First-principles data

At the r2SCAN level, a two-dimensional crystal of GeSb2Te4 (GST124) shows a CBM depth below vacuum of 4.2 eV. At the LAK level, Pb3Si3N8 in R-3m shows a computed energy band gap of 0.3 eV. In the lab, unstrained MnF2 (rutile, P42/mnm) shows a band gap of 9.0 eV. According to PBE+U, rutile-type manganese(II) fluoride (+2.4% biaxial strain in the (001) plane) (remark: not the ground state) has a computed energy band gap of 2.3 eV. When LiPO2H2 (C2/m) is measured, the volume is 12.86 Å³/atom (293 K, diffraction). According to PBE+D3(BJ), monoclinic LiPO2H2 in #12 has an average volume per atom of 12 Å^3/atom. At the PBEsol level, tetragonal HgTi2N2 in #99 (at 10 GPa) shows an average volume per atom of 15 Å^3/atom. Experimentally, NaBr (Fm-3m) has a bulk modulus of 19.47 GPa (298 K, isothermal). At the r2SCAN level, rocksalt sodium bromide in #225 shows a bulk modulus B of 23 GPa. At the PBE level, orthorhombic NbLaPb2O6 in #25 (-2% uniaxial strain along [001]) shows an average volume per atom of 18 Å^3/atom. At the GW (G₀W₀@PBE) level, orthorhombic PbSnO2 in #36 shows a computed energy band gap of 1.7 eV.